Computed values

| crystal | space group | measured | method | result |
|---|---|---|---|---|
| alpha-cadmium sulfate | Pmn2₁ | a = 6.558, b = 4.698, c = 4.719 Å (diffraction, on the paper's own axes) | vdW-DF2 | lattice constant a 6.702 Å; lattice constant b 4.842 Å; lattice constant c 4.884 Å |
| spinel-type potassium tetracyanomercurate | - | a = 12.79 Å (H1_1 (spinel type), diffraction) | optB86b-vdW | lattice constant a 12.777 Å |
| calcium magnesium orthosilicate olivine | - | a = 11.11, b = 6.389, c = 4.828 Å (diffraction, on the paper's own axes) | r2SCAN+D4 | lattice constant a 11.049 Å; lattice constant b 6.350 Å; lattice constant c 4.804 Å |
| LaRhO3 | Pnma | a = 3.94 Å (perovskite, only a listed, on the paper's own axes) | PBE0 | lattice constant a 5.709 Å; lattice constant b 7.873 Å; lattice constant c 5.503 Å |
| Cr2SiO4 | Fddd | a = 5.701, b = 9.585, c = 11.165 Å (diffraction, on the paper's own axes) | PBE+U | lattice constant a 5.715 Å; lattice constant b 10.058 Å; lattice constant c 11.314 Å |
| lithium oxide | Fm3̄m | a = 4.628 Å (antifluorite) | r2SCAN+rVV10 | lattice constant a 4.562 Å |
| cubic SrF2 | Fm-3m | a = 5.8 Å | optB86b-vdW | lattice constant a 5.801 Å |
| olivine-type Mg₂GeSe₄ | - | - | PBE | lattice constant a 13.637 Å; lattice constant b 7.940 Å; lattice constant c 6.389 Å |
| TbInO3 | P63cm | a = 6.319, c = 12.295 Å (hexagonal YMnO3 type) | PBE | lattice constant a 6.377 Å; lattice constant c 12.379 Å |
| pentaniobium trisilicide | I4/mcm | a = 6.57, c = 11.884 Å (diffraction) | r2SCAN+D4 | lattice constant a 6.574 Å; lattice constant c 11.856 Å |
| hexagonal yttrium disilicide | - | a = 3.85, c = 4.14 Å (AlB2 type) | r2SCANh | lattice constant a 4.044 Å; lattice constant c 4.014 Å |
| barium zinc fluoride | Cmc2₁ | a = 4.19, b = 14.518, c = 5.836 Å (50 K, diffraction, on the paper's own axes) | HSEsol | lattice constant a 4.143 Å; lattice constant b 14.508 Å; lattice constant c 5.814 Å |
| 2H-molybdenum diselenide | - | a = 3.289, c = 12.92 Å (2H, powder X-ray diffraction) | vdW-DF-cx | lattice constant a 3.281 Å; lattice constant c 12.918 Å |
| lanthanum vanadate | P2₁/c | b = 7.283 Å (powder XRD at ambient pressure, on the paper's own axes) | HSE06 | lattice constant a 6.711 Å; lattice constant b 7.284 Å; lattice constant c 8.393 Å; cell angle β 125.55 degrees |
| Au₂HfAl | Fm3̄m | a = 6.55 Å (Cu2AlMn type, from two-phase alloy of this nominal composition, X-ray powder diffraction) | PBE | lattice constant a 6.617 Å |
| OsGe2 | C2/m | - | rVV10 | lattice constant a 9.185 Å; lattice constant b 3.171 Å; lattice constant c 7.851 Å; cell angle β 119.18 degrees |